{"formula": "MgFe2Pd9 intermetallic", "sg": "#139", "case": "I4/mmm ordered phase, 56% dissimilar pairs", "xc": "DFT (PBEsol)", "magnetic moment [μB per atom]": 0.69}
{"formula": "NbAlCo intermetallic", "sg": "#194", "xc": "r2SCAN meta-GGA", "density of states within about 0.2 eV of the Fermi level [states/eV per atom]": 0.448, "shear modulus (Hill average) [GPa]": 69.62, "Young's modulus (Hill average) [GPa]": 186.2, "elastic constant C11 [GPa]": 293.4, "elastic constant C12 [GPa]": 201.2, "elastic constant C13 [GPa]": 99.07}
{"formula": "Ni2Co2GeSi", "sg": "#99", "xc": "DFT-LDA", "remark": "doubtful", "volume [Å³ per atom]": 11.1}
{"formula": "gallium tantalum niobium oxide (Ga2TaNbO8)", "sg": "#65", "case": "at a pressure of 6 GPa", "xc": "PET-OMat-S (machine-learned potential)", "volume [Å³ per atom]": 11.0}
{"formula": "Ca5Se4Te", "sg": "#87", "xc": "HSE06 hybrid DFT", "lattice constant a [Å]": 9.538, "lattice constant c [Å]": 6.051, "density [g/cm³]": 3.885, "mean distance to the nearest neighbour [Å]": 2.947}
{"formula": "Ca8Pd5AuZn2 intermetallic", "sg": "#42", "case": "Fmm2 ordered phase, 33% dissimilar pairs", "xc": "HSE06 hybrid DFT", "density of states within about 0.4 eV of the Fermi level [states/eV per atom]": 0.371}
{"formula": "beta-O", "sg": "R-3m", "xc": "DFT-LDA", "remark": "doubtful: the pseudopotential, basis or grid may have caused an error", "volume [Å³ per atom]": 14.8}
{"formula": "VF3", "sg": "Pm-3m", "case": "spins up-up-down-down", "xc": "DFT (PBEsol)", "magnetic moment [μB per atom]": 0.00}
{"formula": "In4N2PAs", "sg": "Pmm2", "xc": "PET-MAD-S 1.6 (machine-learned potential)", "volume [Å³ per atom]": 20.7}
{"formula": "Mn5Pt4Au intermetallic", "sg": "#123", "case": "ferromagnetic (110) sheets with alternating magnetization", "xc": "r2SCAN meta-GGA", "density of states within about 0.4 eV of the Fermi level [states/eV per atom]": 0.325, "largest spin moment on one atom [μB]": 4.215, "energy relative to the ferromagnetic start [meV per Mn atom]": -101.5}
{"formula": "Ti3Mo5 intermetallic", "sg": "#123", "xc": "r2SCAN meta-GGA", "formation energy [eV per atom]": -0.12}
{"formula": "Mn2Fe3Ni2", "sg": "I4mm", "xc": "DFT (PBEsol)", "remark": "doubtful", "lowest optical phonon at the zone centre (negative if imaginary) [cm⁻¹]": 100.0}
{"formula": "CaCdPH", "sg": "P63mc", "case": "+1% biaxial strain in the (0001) plane", "xc": "DFT (PBEsol)", "electron effective mass [electron masses]": 0.45}
{"formula": "Al3Ga5Se5S3", "sg": "#156", "case": "uniaxial [1-100] strain of -0.75%", "xc": "HSE06+D3", "volume [Å³ per atom]": 23.9}
{"formula": "gold indium oxide (AuInO2)", "sg": "#166", "xc": "SevenNet-l3i5 (machine-learned potential)", "bulk modulus [GPa]": 120}
{"formula": "mercury zinc telluride (Hg4ZnTe5)", "sg": "#166", "xc": "vdW-DF-C09", "volume [Å³ per atom]": 26.6}
{"formula": "ZnSbP", "sg": "#156", "xc": "DFT (PBEsol)", "computed band gap [eV]": 0.00}
{"formula": "Cr2S3Se", "sg": "#156", "case": "+1% (0001) biaxial strain", "xc": "r2SCAN+D3(BJ)", "volume [Å³ per atom]": 17.1}
{"formula": "lithium platinum chloride (Li2PtCl6)", "sg": "#225", "xc": "HSE06 hybrid DFT", "formation energy [eV per atom]": -0.99}
{"formula": "Zr5WZn2 intermetallic", "sg": "#139", "xc": "DFT (PBEsol)", "formation energy [eV per atom]": -0.08}
{"formula": "vanadium oxide (V2O)", "sg": "#164", "xc": "r2SCAN meta-GGA", "volume [Å³ per atom]": 10.4}
{"formula": "GeAsSe", "sg": "Pnna", "case": "+1.5% uniaxial strain along [100]", "xc": "TPSSh", "computed band gap [eV]": 2.17}
{"formula": "SO2 (sulphur dioxide)", "sg": "#41", "case": "uniaxial [100] strain of -0.8%", "xc": "r2SCAN+D3(BJ)", "median energy of the optical transitions [eV]": 9.461, "energy relative to the unstrained cell [meV/atom]": 0.047, "uniaxial stress, positive in tension [GPa]": -0.175}
{"formula": "CH3F2NOS", "sg": "P-1", "case": "+1% biaxial strain in the (100) plane", "xc": "HSE06+D3", "computed band gap [eV]": 6.96}
{"formula": "copper aluminum fluoride (CuAlF4)", "sg": "#215", "case": "at a pressure of 4 GPa", "xc": "DFT (PBEsol)", "remark": "without LO-TO splitting", "highest zone-center phonon [cm⁻¹]": 783}
{"formula": "Sc4RuCo intermetallic", "sg": "#123", "case": "+1.5% (001) biaxial strain", "xc": "DFT (PBEsol)", "lattice constant a [Å]": 3.196, "lattice constant c [Å]": 11.19, "density [g/cm³]": 4.938, "mean distance to the nearest neighbour [Å]": 2.705, "shortest distance from Ru to its first shell of neighbours [Å]": 2.720, "longest distance from Ru to its first shell of neighbours [Å]": 2.720}
{"formula": "GeSe (germanium monoselenide)", "sg": "#194", "observed": "GeSe (Pnma): band gap 1.0 eV (single crystal, optical absorption)", "xc": "DFT (PBEsol)", "computed band gap [eV]": 0.00}
{"formula": "gadolinium titanium oxide (Gd3TiO)", "sg": "#115", "xc": "SevenNet-0 (machine-learned potential)", "volume [Å³ per atom]": 23.8}
{"formula": "IrNi5 intermetallic", "sg": "#12", "case": "uniaxial [001] strain of -0.8%", "xc": "r2SCAN meta-GGA", "density of states within about 0.2 eV of the Fermi level [states/eV per atom]": 1.129, "spin polarisation near the Fermi level [%]": -66.21, "largest spin moment on one atom [μB]": 0.865}
{"formula": "manganese cobalt boride (MnCo2B4)", "sg": "#71", "xc": "DFT (PBEsol)", "volume [Å³ per atom]": 7.5}
{"formula": "TiAl2", "sg": "Cmmm", "case": "+6.75% shear strain between [001] and [010]", "xc": "HSE06 hybrid DFT", "computed band gap [eV]": 0.00}
{"formula": "TiVPtS6", "sg": "Cm", "case": "-3% biaxial strain in the (010) plane", "xc": "DFT-LDA", "magnetic moment [μB per atom]": 0.11}